crystal & symmetry & case & theory & remark & volume per atom [A^3/atom] & expt. \\
\hline
MnFePtCo & Imm2, orthorhombic & uniaxial [100] strain of -2.4% & HSE12s & doubtful: it relaxed to a cell whose proportions differ from the given one's by over 8% & 14.6 & - \\
Cs2TeI6 & Fm-3m & - & MS-PBEl & - & 53.0 & - \\
NaLiHfF$_{6}$ & P312, trigonal & - & OFR2 & - & 12.1 & - \\
BaHgAsF & P4/nmm, tetragonal & at 3 GPa & HSE06 & - & 22.2 & - \\
Tl$_{3}$ClBr$_{2}$ & P$\bar{3}$m1, trigonal & - & HSE06 & - & 37.2 & - \\
C18H10Cl2 & P-1 & at 1 GPa & rVV10 & doubtful: the cell isn't fully relaxed & 9.7 & C18H10Cl2 (P-1) at ambient pressure: volume 10.80 Å³/atom (293 K, diffraction) \\
Pd$_{2}$CuSn & Fm$\bar{3}$m, cubic & - & BEEF-vdW & - & 16.2 & - \\
LaBaO$_{2}$Br & I4mm, tetragonal & - & r2SCAN & - & 24.1 & - \\
MnTiF$_{6}$ & Fm$\bar{3}$m, cubic & -1.5% (111) biaxial strain & PET-OMat-S (machine-learned potential) & - & 16.0 & - \\
Au$_{2}$NiSn & R3m, rhombohedral & - & r2SCAN & - & 18.4 & - \\
Ti$_{3}$Fe$_{4}$Ga & P4/mmm, tetragonal & +4.5% (001) biaxial strain & TM & - & 13.1 & - \\
AgCu$_{2}$Ga$_{5}$ & Cm, monoclinic & - & PBEsol & - & 15.4 & - \\